Cd2Hg4S3Se3 (Cm), -2.4% biaxial strain in the (100) plane
functional: r²SCAN
volume per atom: 27 Å³/atom

Sn4S4SeTe3 (#156), (0001) biaxial strain, ε = +2%
functional: rev-vdW-DF2
volume per atom: 27 Å³/atom

Al4GaNP4 (#44), uniaxially strained by -2% along [001]
functional: r²SCAN
volume per atom: 18 Å³/atom

Ta3Si5C8 (#156)
functional: r²SCAN
volume per atom: 12 Å³/atom

Ba4Cu4TeSSe4 (#2)
functional: MACE-MPA-0 (machine-learned potential)
volume per atom: 27 Å³/atom

CaBeP2Te3Se3 (#1)
functional: r2SCAN+D3(BJ)
volume per atom: 28 Å³/atom

ordered Cd0.8Hg0.2S (#166)
functional: GGA-PBEsol
volume per atom: 20 Å³/atom

Hg5ZnS2Te4 (#156), uniaxially strained by -1% along [1-100]
functional: Stillinger-Weber (force field)
volume per atom: 30 Å³/atom

Y2FeNiGe4 (#38)
functional: vdW-DF2
volume per atom: 20 Å³/atom

In6N2P3Sb (#6)
functional: r²SCAN
volume per atom: 23 Å³/atom

ZrV3O6 (#148)
functional: HSE
remark: doubtful: the run may have ended in a false, metastable or unconverged electronic or spin state
volume per atom: 12 Å³/atom

CuInSnTeSe3 (#1), uniaxially strained by +2.4% along [010]
functional: GGA-PBEsol
volume per atom: 27 Å³/atom

RaAs2O6 (#162), uniaxially strained by +0.8% along [1-100]
functional: r²SCAN
volume per atom: 14 Å³/atom

AsSe2 (#12)
functional: r2SCAN+D3(BJ)
volume per atom: 25 Å³/atom

WCo3 (#223), spin-unpolarized
functional: r²SCAN
volume per atom: 12 Å³/atom
experiment: WCo3 (P63/mmc): volume = 11.69 Å³/atom (diffraction)

dicalcium ruthenate (Ca2RuO4) (#64)
functional: MACE-MPA-0 (machine-learned potential)
volume per atom: 13 Å³/atom
experiment: Ca2RuO4 (Pbca): volume = 12.69 Å³/atom (diffraction)

WCoCu4 (#216)
functional: MACE-MPA-0 (machine-learned potential)
volume per atom: 12 Å³/atom

InHfZr2N4 (#10)
functional: GGA-PBEsol
volume per atom: 12 Å³/atom

Zr2TiSn2Se10 (#156), uniaxially strained by -0.8% along [1-100]
functional: rev-vdW-DF2
volume per atom: 25 Å³/atom

211 MAX phase Ta2AlC
functional: r²SCAN
volume per atom: 14 Å³/atom

beryllium diphosphide (BeP2) (#14), (010) biaxial strain, ε = -0.5%
functional: r²SCAN
volume per atom: 16 Å³/atom

Mn5Ni (#38)
functional: SevenNet-0 (machine-learned potential)
volume per atom: 11 Å³/atom

Pb3CdSe2Te2 (R-3m), +0.75% biaxial strain in the (11-20) plane
functional: r²SCAN
volume per atom: 30 Å³/atom

Pb4MgS2Se3 (#166)
functional: HSE12s+SOC
volume per atom: 26 Å³/atom

SrB2PtO6 (R-3), -3.6% biaxial strain in the (0001) plane
functional: r²SCAN
volume per atom: 11 Å³/atom

ordered Zr0.8Ti0.2Mg (#123), (001) biaxial strain, ε = +1%
functional: r²SCAN
volume per atom: 21 Å³/atom

HfNi6Ge6 (#191), (0001) biaxial strain, ε = -0.75%
functional: GAM
volume per atom: 13 Å³/atom

ordered PtGe0.5Sn0.5 (#59)
functional: PET-OMat-S (machine-learned potential)
volume per atom: 19 Å³/atom

LiZrNiIn (#129)
functional: vdW-DF
volume per atom: 18 Å³/atom

Sc4AuHgC2 (#187)
functional: PET-OMAD-S (machine-learned potential)
volume per atom: 17 Å³/atom

L12 VCo3, (001) biaxial strain, ε = +1.6%
functional: r²SCAN
volume per atom: 11 Å³/atom
experiment: unstrained VCo3 (P6/mmm): volume = 11.21 Å³/atom (diffraction)

C8H26Al2N4 (#2)
functional: r2SCAN+rVV10
volume per atom: 8 Å³/atom